DFT results

Q: What does DFT-r2SCAN give for Ti2W2C3 (R3m)?
A: The density of states within about 0.2 eV of the Fermi energy is 0.422 states/eV per atom.

Experiment gives CuSr2O2Cl2 (I4/mmm) a volume of 17.63 Å³/atom (diffraction).
Task: estimate the DFT (LDA) result for CuSr2O2Cl2 (I4/mmm, #139).
Answer: volume 16.4 Å³ per atom

Task: estimate the rev-vdW-DF2 result for V3Se4Te2 (P3m1, #156) (non-spin-polarized).
Answer: density of states within about 0.4 eV of the Fermi energy 0.891 states/eV per atom and ΔE with respect to the FM-initialized state 44.10 meV per V atom

Task: estimate the r2SCAN+D3(BJ) result for Rb2NaNF6 (Fm-3m) (on the lattice of Cs2NaNF6).
Answer: computed lowest direct band-gap energy E_dir 3.247 eV

When OsF6 (phase not stated) is measured, the density is 4.1 g/cm³ (cubic).
Task: estimate the r2SCAN+D3(BJ) result for OsF6 (P-31m, #162).
Answer: ρ_calc 5.434 g/cc, avg. NN distance r_NN 1.853 angstrom, lattice parameter a 4.858 angstrom, c-axis length 4.548 angstrom and mean bond length between the Os site and its 6 nearest neighbours 1.853 angstrom

Task: estimate the DFT-r2SCAN result for RuCu4Al2 (I4mm).
Answer: volume 12.9 Å³ per atom

Task: estimate the DFT-PBEsol result for Ga5RuU (P4/mmm, #123) (+0.8% [001] uniaxial strain).
Answer: average transverse strain -0.294 %

Q: What does DFT-HSE06 give for Ru5Fe3 (P2/m, #10)?
A: The density of states within about 0.4 eV of the Fermi energy is 0.673 states/eV per atom, the near-E_F spin polarization is -6.83 % and the maximum local spin moment is 3.304 μB.

Q: What does DFT-PBEsol give for PdWV6 (I4/mmm, #139) (remark: without LO-TO splitting)?
A: The highest phonon wavenumber at q = 0 (without LO–TO splitting) is 313 1/cm.

Task: estimate the revPBE0 result for BeAs2 (C2/c).
Answer: computed bandgap 1.79 eV

Q: What does PBEsol+DMFT give for NiFe5Co4 (P2/m, #10)?
A: The largest long-lived d-shell local moment in the paramagnetic state is 2.254 μB and the maximum equal-time d-shell moment is 2.583 μB.

Task: estimate the DFT-r2SCAN result for PtRu7W2 (P3m1, #156).
Answer: density of states within about 0.2 eV of the Fermi energy 0.838 states/eV per atom

Q: What does DFT-PBEsol give for ordered ScIn0.5Ga0.5O3 (R3, #146) (-0.75% [11-20] uniaxial strain)?
A: The strain-induced change in total energy is 0.449 meV per atom and the axial stress under uniaxial loading (tensile positive) is -1.511 GPa.

Q: What does DFT-r2SCAN give for Mo2VTiO6 (R3, #146) (-1% [0001] uniaxial strain) (remark: doubtful)?
A: The net magnetization is 0.41 μB per atom.

Q: What does r2SCAN+rVV10 give for Ga2B2N3As (P3m1, #156) (at 4 GPa)?
A: The ΔV/V_0 is -8.780 %.

Q: What does DFT-PBEsol give for Pb4TiZr4Sc (P4/m, #83)?
A: The formation enthalpy is -0.21 eV atom⁻¹.

Experimentally, unstrained Mg2GeO4 (Fd-3m) has a refractive index of 1.769 (powder, at 589 nm, grain immersion in white light).
Q: What does HSE06+BSE give for Mg2GeO4 (I-42d, #122) ((001) in-plane biaxial strain of +1.5%)?
A: The BSE refractive index at 589 nm is 1.785.

Experimentally, CoMn2Ge (F-43m) at ambient pressure has a = 5.8 Å (polycrystal, powder XRD).
Q: What does DFT-r2SCAN give for CoMn2Ge (F-43m, #216) (at 8 GPa) (remark: doubtful)?
A: The lattice parameter a is 5.689 angstrom, the ρ_calc is 8.709 g/cc, the avg. NN distance r_NN is 2.463 angstrom, the smallest first-neighbour distance of cobalt is 2.463 angstrom and the d_max from Co to its first coordination shell is 2.463 angstrom.

Q: What does vdW-DF-cx give for InPdLi2 (F-43m, #216)?
A: The volume is 16.3 Å³ per atom.

Task: estimate the DFT-HSE06 result for ordered Cs0.5K0.5CuC2 (P4/mmm, #123) ((001) in-plane biaxial strain of +1%).
Answer: computed lowest direct band-gap energy E_dir 3.135 eV

Q: What does PET-MAD-S 1.6 (machine-learned potential) give for ordered BaS0.25Se0.75 (R-3m, #166)?
A: The lowest Γ-point phonon frequency excluding acoustic modes (imaginary reported as negative) is 48.65 1/cm.

Q: What does DFT (LDA) give for Sn2Ni2PdRh (P4mm, #99) (remark: doubtful: it includes the strain energy of another functional's geometry)?
A: The formation enthalpy is -0.29 eV atom⁻¹.

Q: What does rev-vdW-DF2 give for SrPbPBr (R3m, #160)?
A: The volume is 30.8 Å³ per atom.

Task: estimate the DFT (LDA) result for HfCrF6 (I4/mmm, #139) (spin-polarized, FM).
Answer: net magnetization 0.50 μB per atom